Simulation summary

formula & space group & observed & theory & volume [Å³ per atom] \\
\hline
CaZnO₂ & Pmmn & - & WC & 11.5 \\
Ti₂SnN & R3m & - & r²SCAN & 14.3 \\
CsRbAg₂Br₆ & I4̄m2 & - & BEEF-vdW & 35.2 \\
LuInI₆ & C2 & - & PET-MAD-S 1.6+D3(BJ) (machine-learned potential) & 39.8 \\
CaO₄Cl₂ & Ccce & volume = 14.84 Å³/atom (293 K, diffraction) & HSE06+D3 & 15.0 \\
Nb4Ni & Fmmm & - & PBEsol & 16.0 \\
Mo₆C₂AsP & Amm2 & - & PBEsol & 13.0 \\
BN & F4̄3m & volume = 5.91 Å³/atom (diffraction) & PBEsol+D3 & 5.8 \\
Ag2Se2S & C2/m & - & PBEsol & 22.5 \\
HfNbPd & P4/nmm & - & r2SCAN+D3(BJ)-ATM+SOC & 17.9 \\
BaCuNiF₆ & C2 & - & PBEsol & 15.0 \\
Sc₃Ag₃Te₂Se₄ & C2/m & - & PET-MAD-S 1.6+D3(BJ) (machine-learned potential) & 22.9 \\